Calculated properties

Within TM, O substituting for S in Mg4STe3 (space group Pmn21) (1 in 4) (remark: doubtful: it includes the strain energy of another functional's geometry) is found to have a substitution energy of -1.67 eV. GeO8SiSr4 (space group Pc) was studied in SevenNet-0+D3(BJ) (machine-learned potential), where its transverse speed of sound in a polycrystal equals 3.000 km/s and its elastic Debye temperature equals 407.7 K. Within GGA-PBEsol, a silver-for-calcium substitution in β-Ca3N2 (1 of 18 replaced) is found to have a net spin moment of the cell of 1 μB and a largest spin moment on one atom of 0.149 μB. Within PET-MAD-S 1.6 (machine-learned potential), tetragonal CuZr2 is found to have a formation energy of -0.13 eV/atom. When it is measured, the formation enthalpy is -0.114 eV per atom (by calorimetry). Ta12Sn3Au intermetallic (space group Fm-3) was studied in SG4, where its density of states within about 0.4 eV of the Fermi level equals 1.052 states/eV per atom and its energy of mixing from Ta3Sn and Ta3Au in the Pm-3n structure equals 20.21 meV/atom. The (11-20) surface of BaInGe (space group P3m1) (11.4 Å film) was studied in mBEEF, where its work function equals 3.54 eV. The (010) facet of SSeZr (space group Pnma) (7.7 Å slab) was studied in revTPSS, where its ionization energy equals 5.58 eV. the strontium tin sulfide SrSnS2 (space group Pmn2_1) was studied in GW (G₀W₀@r2SCAN), where its theoretical band gap equals 0.98 eV. Within r²SCAN, the (11-20) facet of LaYZn2In2 intermetallic (space group P-3m1) (7.0 Å slab) is found to have a density of states within about 0.2 eV of the Fermi level of 0.900 states/eV per atom. Mg2Au2Ag3 intermetallic (space group C2/m) was studied in EAM (force field), where its shear modulus (Hill average) equals 21.39 GPa, its Young's modulus (Hill average) equals 59.16 GPa, its Poisson's ratio (Hill average) equals 0.383, its longitudinal speed of sound in a polycrystal equals 3.357 km/s, its transverse speed of sound in a polycrystal equals 1.462 km/s and its elastic Debye temperature equals 187.0 K. Within PBEsol+DMFT, S substituting for P in YFe2GeP (space group I4mm) (1 in 5) is found to have a largest lasting moment of a d shell in the paramagnet of 0.213 μB and a largest instantaneous moment of a d shell of 1.705 μB. Within optB86b-vdW, a neutral oxygen vacancy (next to 1 Nb and 1 Ta) in potassium tantalum niobium oxide K4Ta3NbO12 (space group Im-3m) (relative to the pure elements, supercell of 40 atoms) (remark: doubtful: it includes the strain energy of another functional's geometry) is found to have a formation energy of 6.04 eV. Within B1WC, Cu4Hf2SSe5 (space group Pm) is found to have a median energy of the optical transitions of 4.661 eV. The (100) facet of NbPt6Ni2 intermetallic (space group C2/m) (11.0 Å slab) was studied in r2SCAN+rVV10, where its work function equals 5.18 eV. A neutral sulfur vacancy (site 1 of 2) in Cd5S2SeTe2 (space group Cm) (periodic cell with 30 atoms) was studied in N12, where its theoretical widest gap near the Fermi level equals 0.928 eV and its theoretical gap between filled and empty levels equals 0.928 eV. A neutral tellurium vacancy (site 2 of 7) in HgSeTe7Zn7 (space group Pm) (relative to the pure elements, supercell of 32 atoms) was studied in r2SCAN+D3(BJ), where its formation energy equals 3.37 eV. Within SOGGA, the (100) facet of Mg2ScZn intermetallic (space group I4/mmm) (9.0 Å slab) (remark: doubtful: it includes the strain energy of another functional's geometry) is found to have a surface energy of 1.21 J/m2. A neutral Ru-on-Ni antisite in RuIr6Ni (space group P4/mmm) (32-atom cell) was studied in HSEsol, where its density of states within about 0.4 eV of the Fermi level equals 0.736 states/eV per atom. Within GGA-PBEsol, a neutral hydrogen interstitial in barium palladium nitride Ba6PdN (space group C2/m) (periodic cell with 32 atoms) is found to have a density of states within about 0.4 eV of the Fermi level of 1.000 states/eV per atom. Within HSE, the (100) surface of YAgSe2 (space group P-421m) (16.6 Å film) is found to have a theoretical band gap of 2.09 eV. Within MACE-MPA-0 (machine-learned potential), the (100) surface of V8Au (space group I4/mmm) (4.4 Å film) is found to have a surface energy of 2.72 J/m2. Within HSE, a bromine-for-selenium substitution (site 1 of 2) in Ge3Se2Te (space group P3m1) (1 of 8 replaced) is found to have a theoretical widest gap near the Fermi level of 0.641 eV and a theoretical gap between filled and empty levels of 0.000 eV. Within MS-B86bl, a silver-for-magnesium substitution in magnesium nickel antimonide MgNi4Sb (space group F-43m) (1 of 4 replaced) is found to have a density of states within about 0.4 eV of the Fermi level of 0.938 states/eV per atom. Within LDA, FeIrPt6 intermetallic (space group I4/mmm) is found to have a density of states within about 0.2 eV of the Fermi level of 0.901 states/eV per atom, a spin polarisation near the Fermi level of 6.08 % and a largest spin moment on one atom of 3.139 μB.